| Crystal | Space group | System | Functional | Volume [Å³/atom] | experiment |
|---|---|---|---|---|---|
| spinel zinc gallium oxide | - | uniaxial [111] strain of -1% | r2SCAN | 10.3 | - |
| Cu2HgSnSe3Te | No. 8 | (010) biaxial strain, ε = -0.5% | PBEsol | 25.3 | - |
| LaBN2 | R-3m | - | PBEsol | 16.4 | LaBN2 (P-1): volume 12.64 Å³/atom (diffraction) |
| Ti2CoNi3Al6 | No. 107 | - | r2SCAN | 13.1 | - |
| SrTeSO6 | No. 146 | - | LDA | 20.2 | - |
| Ag2Al | No. 225 | - | HSE06 | 19.3 | - |
| K2Cs2SSe | P4mm | - | PBEsol | 38.2 | - |
| InGa3Te3Se | No. 156 | - | r2SCAN+D3(BJ) | 30.3 | - |